DFT results

crystal & symmetry & functional & result & experiment \\
\hline
CaZn₂N₂ & P3̄m1 & vdW-DF-cx & lattice constant a 3.431 Å; lattice constant c 5.949 Å & a = 3.464, c = 6.01 Å (powder X-ray diffraction) \\
wurtzite CdS & - & PBE+D3 & lattice constant a 4.144 Å; lattice constant c 6.744 Å & a = 4.135, c = 6.749 Å (wurtzite, from (10-10) surface unit mesh, LEED intensity analysis) \\
rhombohedral LaAlO3 & R-3c & RPBE & lattice constant a 5.459 Å; lattice constant c 13.303 Å & a = 3.778 Å (perovskite, pseudocubic one-formula cell) \\
T′-Nd₂CuO₄ & - & LDA & lattice constant a 3.882 Å; lattice constant c 12.095 Å & a = 3.945, c = 12.174 Å (T' (Nd2CuO4 type), polycrystal, oxygen content 3.95 by TGA, powder XRD) \\
Pb₃(B₃O₇)(NO₃) & Pnma & vdW-DF3-opt2 & lattice constant a 10.357 Å; lattice constant b 8.045 Å; lattice constant c 11.070 Å & a = 10.348, b = 7.891, c = 11.212 Å (293 K, diffraction, on the paper's own axes) \\
Bi₂Ge₃O₉ & P6₃/m & revPBE & lattice constant a 7.227 Å; lattice constant c 10.394 Å & a = 7.006, c = 9.786 Å (diffraction) \\
GdAs & Fm3̄m & r²SCAN & lattice constant a 5.887 Å & a = 5.86 Å \\
delta-Er2S3 & P21/m & SCAN & lattice constant a 10.022 Å; lattice constant b 3.959 Å; lattice constant c 17.441 Å; cell angle β 98.56 degrees & - \\
InCl₃ & C2/m & r2SCAN+D3 & lattice constant a 6.431 Å; lattice constant b 11.122 Å; lattice constant c 6.316 Å; cell angle β 109.43 degrees & a = 6.415, b = 11.09, c = 6.292 Å (229.99 K, X-ray diffraction, on the paper's own axes) \\
thiospinel CuV₂S₄ & - & vdW-DF3-opt2 & lattice constant a 9.759 Å & a = 9.824 Å (spinel) \\
D022 NbAl3 & I4/mmm & HSE & lattice constant a 3.825 Å; lattice constant c 8.594 Å & a = 3.844, c = 8.605 Å (D022) \\
wurtzite BeO & P6₃mc & HSE06+D3 & lattice constant a 2.666 Å; lattice constant c 4.327 Å & a = 2.698, c = 4.377 Å (alpha, 298 K) \\